Simulation summary

When LaMnSi2 (Cmcm) is measured, a = 4.191, b = 17.68, c = 4.073 Å (powder X-ray diffraction, on the paper's own axes). At the DFT-PBEsol level, orthorhombic LaMnSi₂ (space group Cmcm, #63) (-1% biaxial strain in the (010) plane) shows a unit-cell parameter a of 4.066 Å, a length of lattice vector b of 17.66 Å, a unit-cell parameter c of 3.952 Å, a ρ_calc of 5.852 g/cm^3, a mean nearest-neighbour distance of 2.525 Å and a shortest Mn–X distance (X in the first shell) of 2.335 Å.